DFT results

Calculations on rhombohedral Zr3Ta3Al2 [R32] with PBEsol yield a calculated band gap of 0.00 eV.
Calculations on antiperovskite Sr3SnO with HISS yield a calculated band gap of 0.32 eV.
Calculations on orthorhombic CaLaCu2Si4 [Amm2] with HISS yield a volume of 18.1 Å³ per atom.
Calculations on tetragonal B2AsP [P-4m2] ((1,1) superlattice) with r2SCAN yield a volume of 12.6 Å³ per atom.
Calculations on MnP-type rhodium germanide with HSE06 yield a volume of 14.8 Å³ per atom. As measured, it has a volume of 15.01 Å³/atom (diffraction).
With PBEsol, we obtain for TiCoPtAl [Pmma] an energy of formation of -0.67 eV per atom.
Calculations on rhombohedral V2SiGeO4 [R-3m] ((2,2) superlattice) with PBEsol (remark: doubtful: it relaxed to a cell whose proportions differ from the given one's by over 8%) yield a volume of 10.3 Å³ per atom.
With LDA, we obtain for beta-molybdenum diboride a density of states within about 0.4 eV of the Fermi level of 0.301 states/eV per atom.
Calculations on tetragonal LaCePt8 [P4/mmm] ((1,1) superlattice) with r2SCAN (remark: doubtful) yield a refractive index at 589 nm of 3.583.
With PET-MAD-S 1.6 (machine-learned potential), we obtain for orthorhombic AlGaSe3 [Pmm2] ((1,1) superlattice) an energy of formation of -0.85 eV per atom.
Calculations on tetragonal InCrFBr2 [P4/mmm] with vdW-DF2 (remark: doubtful: it includes the strain energy of another functional's geometry) yield an energy of formation of -1.53 eV per atom.
Calculations on TaNbZn4Tl2 [P4/mmm] (1 + 1 superlattice) with MGGAC yield a density of states within about 0.4 eV of the Fermi level of 0.262 states/eV per atom.
Calculations on hexagonal NbIr3 [P6_3/mmc] with PET-OMat-S (machine-learned potential) yield an energy of formation of -0.61 eV per atom.
With PBEsol, we obtain for tetragonal Y2Co3RuSi4 [P-4m2] a net moment of 0.02 μB per atom.
Calculations on orthorhombic Gd2B3C2 [Cmmm] with PBEsol yield a lattice constant a of 3.383 Å, a lattice constant b of 13.65 Å, a lattice constant c of 3.665 Å, a density of 7.280 g/cm³, a mean distance to the nearest neighbour of 1.777 Å and a mean distance from Gd to its 10 nearest neighbours of 2.652 Å.
With WC, we obtain for hexagonal scandium bismuthide (ScBi) [P6_3/mmc] a calculated band gap of 0.00 eV.
Calculations on cubic RhSbS [P2_13] with HSE06 yield a lattice constant a of 6.018 Å, a density of 7.823 g/cm³, a mean distance to the nearest neighbour of 2.457 Å and a mean distance from Sb to its 4 nearest neighbours of 2.550 Å. Measurements on RhSbS (P213) find a = 6.028 Å (X-ray diffraction) and a density of 7.79 g/cm³ (pyrite type, 298 K, ordered, X-ray density).
With SevenNet-l3i5+D3(BJ) (machine-learned potential), we obtain for rhombohedral In2AlGaSe6 [R3m] ((1,1) superlattice) a shear modulus (Hill average) of 14.54 GPa, a Young's modulus (Hill average) of 38.23 GPa, an elastic constant C11 of 78.18 GPa, an elastic constant C12 of 32.23 GPa, an elastic constant C13 of 17.58 GPa and an elastic constant C33 of 40.45 GPa.
With LDA, we obtain for a sheet of tantalum diselenide (TaSe2) (bilayer, parallel stacking, Se above subsurface Se) a density of states within about 0.2 eV of the Fermi level of 0.577 states/eV per atom.
Calculations on PdTeSe [P3m1] (1 + 1 superlattice) with mBEEF yield a density of states within about 0.4 eV of the Fermi level of 0.412 states/eV per atom.
Calculations on scheelite-type SrMoO4 [I41/a] with MS-PBEl yield a calculated band gap of 4.00 eV.
Calculations on Rb2Zn2AsP [P-6m2] (1 + 1 superlattice) with optB88-vdW yield a mean electron mass of 0.05 electron masses.
Calculations on tetragonal Zr3CuAuIn [P4/mmm] ((1,1) superlattice) with PBEsol yield a volume of 18.9 Å³ per atom.
With HSE06, we obtain for CeSnO4 [P4/mmm] (1 + 1 superlattice) a volume of 12.0 Å³ per atom.
With r2SCAN, we obtain for monoclinic SiGe [P2_1] ((4,4) superlattice) a volume of 19.5 Å³ per atom.
With HSE06, we obtain for rhombohedral GaBiAl2O6 [R3] ((2,2) superlattice) a density of 7.079 g/cm³, a mean distance to the nearest neighbour of 1.939 Å, a lattice constant a of 5.123 Å, a lattice constant c of 26.55 Å, a mean distance from Bi to its 6 nearest neighbours of 2.346 Å and a mean distance from Ga to its 6 nearest neighbours of 2.058 Å.
With HSE06@PBE, we obtain for a sheet of cadmium bromide (CdBr2) an electron affinity of 3.56 eV.
With MS-B86bl, we obtain for monoclinic Sn2Bi2Te3Se3 [Pm] ((1,1) superlattice) a calculated band gap of 0.00 eV.
With r²SCAN+rVV10, we obtain for monoclinic NiPtGe4 [P2/m] ((1,1) superlattice) a volume of 16.3 Å³ per atom.
With PBEsol, we obtain for triclinic ZnSnGePAs [P1] a density of states within about 0.4 eV of the Fermi level of 0.100 states/eV per atom.
With PBEsol, we obtain for monoclinic Y2Hf4C3N3 [P2/c] ((2,2) superlattice) a density of states within about 0.4 eV of the Fermi level of 0.143 states/eV per atom.
Calculations on tetragonal BaSrCd2Bi2H2 [P4mm] ((1,1) superlattice) with M08-SO yield an onset of strong absorption (10 per μm) of 3.693 eV, a reflectance at 589 nm of 25.33 %, a refractive index at 589 nm of 3.026, a refractive index at 193 nm of 2.004 and an extinction coefficient at 193 nm of 3.025.